Simulation summary

Calculations on MoReS3Se (space group P3m1, trigonal) with optB88-vdW yield a density of states N(E) averaged over approximately E_F ± 0.2 eV of 0.411 states/eV per atom.
With DFT-r2SCAN, we obtain for Sn2ZnS3 (space group P-3m1, trigonal) (remark: doubtful) a density of states N(E) averaged over approximately E_F ± 0.2 eV of 0.038 states/eV per atom.
Calculations on HfVN2 (space group P-6m2, hexagonal) (-1.2% biaxial strain in the (0001) plane) with DFT (LDA) yield a density of states N(E) averaged over approximately E_F ± 0.2 eV of 0.375 states/eV per atom, an average Fermi velocity of 3.514 10⁵ m/s, a strain energy of 5.580 meV per atom and an average in-plane normal stress (+ tensile, − compressive) of -8.052 GPa.
With DFT (LDA), we obtain for Ta2Nb2TiC5 (space group Cm, monoclinic) (-1.2% biaxial strain in the (010) plane) a density of states N(E) averaged over approximately E_F ± 0.2 eV of 0.314 states/eV per atom.
Calculations on PtPdAuIn (space group Pmm2) with DFT-PBEsol yield a density of states N(E) averaged over approximately E_F ± 0.2 eV of 0.288 states/eV per atom and an average Fermi velocity of 8.297 10⁵ m/s.
With optB88-vdW, we obtain for ReSTe (space group R3m, rhombohedral) a density of states N(E) averaged over approximately E_F ± 0.2 eV of 0.726 states/eV per atom, an average Fermi velocity of 3.577 10⁵ m/s, a shear modulus (VRH average) of 29.70 GPa, a VRH Young's modulus of 74.59 GPa, a C11 of 135.2 GPa and a C12 of 26.06 GPa.
With WC, we obtain for GdYSi4 (space group I-4m2, tetragonal) (+3.38% shear strain between [001] and [100]) a density of states N(E) averaged over approximately E_F ± 0.2 eV of 0.471 states/eV per atom, a spin polarization near the Fermi level of -13.93 % and a maximum local spin moment of 6.878 Bohr magnetons.
With DFT-PBE, we obtain for Sr2Hg4CdTl (space group R-3m, rhombohedral) a density of states N(E) averaged over approximately E_F ± 0.2 eV of 0.444 states/eV per atom, a shear modulus (VRH average) of 6.21 GPa, a VRH Young's modulus of 17.42 GPa, a C11 of 39.89 GPa, a C12 of 26.10 GPa and a C13 of 22.79 GPa.
Calculations on MgAu4Sn (space group F-43m, cubic) (on the lattice of MgCu4Sn) with DFT-PBEsol yield a density of states N(E) averaged over approximately E_F ± 0.2 eV of 0.223 states/eV per atom.
With DFT-PBEsol, we obtain for CoAg (space group P3m1, trigonal) (-0.5% biaxial strain in the (0001) plane) a density of states N(E) averaged over approximately E_F ± 0.2 eV of 0.542 states/eV per atom, an average Fermi velocity of 5.059 10⁵ m/s, a spin polarization near the Fermi level of -45.23 %, a maximum local spin moment of 1.772 Bohr magnetons, a strain energy of 0.763 meV per atom and an average in-plane normal stress (+ tensile, − compressive) of -1.702 GPa.
Calculations on L12 Ni3Al (+2.4% uniaxial strain along [001]) with DFT-r2SCAN yield a density of states N(E) averaged over approximately E_F ± 0.2 eV of 0.586 states/eV per atom, an average Fermi velocity of 3.115 10⁵ m/s, a spin polarization near the Fermi level of -62.54 % and a maximum local spin moment of 0.336 Bohr magnetons. Measurements on unstrained Ni3Al (cubic Cu3Au type (L1_2), Pm-3m) find an ordered moment of 0.075 μB (for Ni, magnetisation).
With r2SCAN+D3(BJ), we obtain for 2H-NbSe2 (space group P63/mmc) a density of states N(E) averaged over approximately E_F ± 0.2 eV of 0.877 states/eV per atom.
With SCAN, we obtain for In3Te2S (space group I4/mmm, tetragonal) (at 6 GPa) a density of states N(E) averaged over approximately E_F ± 0.2 eV of 0.377 states/eV per atom.
With DFT (LDA), we obtain for Se (space group C2/m) (at 2 GPa) (remark: doubtful) a density of states N(E) averaged over approximately E_F ± 0.2 eV of 0.150 states/eV per atom.
Calculations on PtF2 (space group P4_2/mnm, tetragonal) with DFT-PBEsol (remark: doubtful: the cells may be in different spin or electronic states, so their differences needn't come from the stated change) yield a density of states N(E) averaged over approximately E_F ± 0.2 eV of 0.699 states/eV per atom.
With PBEsol+D3(BJ), we obtain for Ag2CdSn (space group P3m1) (+3% biaxial strain in the (10-10) plane) a density of states N(E) averaged over approximately E_F ± 0.2 eV of 0.353 states/eV per atom and an average Fermi velocity of 9.311 10⁵ m/s.
With DFT-r2SCAN, we obtain for Zr2TiNbC2Si2 (space group Pmm2, orthorhombic) (+1.6% biaxial strain in the (010) plane, other dimensions held) a density of states N(E) averaged over approximately E_F ± 0.2 eV of 0.493 states/eV per atom, a strain energy of 7.691 meV per atom and an average in-plane normal stress (+ tensile, − compressive) of 4.886 GPa.
With AM05, we obtain for CrMnP2 (space group P-3m1, trigonal) (on the lattice of CrMnAs2) a density of states N(E) averaged over approximately E_F ± 0.2 eV of 0.682 states/eV per atom, an average Fermi velocity of 3.379 10⁵ m/s, a spin polarization near the Fermi level of 11.44 % and a maximum local spin moment of 2.974 Bohr magnetons.
With PBE+D3(BJ), we obtain for Al4C2Sn (space group R3m, rhombohedral) (at 4 GPa) a density of states N(E) averaged over approximately E_F ± 0.2 eV of 0.225 states/eV per atom.
With DFT-PBE, we obtain for CuHg3 (space group P6_3/mmc, hexagonal) a density of states N(E) averaged over approximately E_F ± 0.2 eV of 0.303 states/eV per atom.
With DFT-PBEsol, we obtain for K2ZrMoO6 (space group P4/mmm, tetragonal) (at 6 GPa) a density of states N(E) averaged over approximately E_F ± 0.2 eV of 0.115 states/eV per atom.
Calculations on ZrWSi2 (space group Pmmm, orthorhombic) (at 6 GPa) with DFT-PBEsol yield a density of states N(E) averaged over approximately E_F ± 0.2 eV of 0.549 states/eV per atom and an average Fermi velocity of 5.476 10⁵ m/s.
Calculations on Li2GeWSe6 (space group R3, rhombohedral) (on the lattice of Li2GeWS6) with rev-vdW-DF2 yield a density of states N(E) averaged over approximately E_F ± 0.2 eV of 0.272 states/eV per atom.
With DFT-PBEsol, we obtain for TaNbV3Mn (space group R3m, rhombohedral) (+2% biaxial strain in the (0001) plane, other dimensions held) a density of states N(E) averaged over approximately E_F ± 0.2 eV of 0.513 states/eV per atom.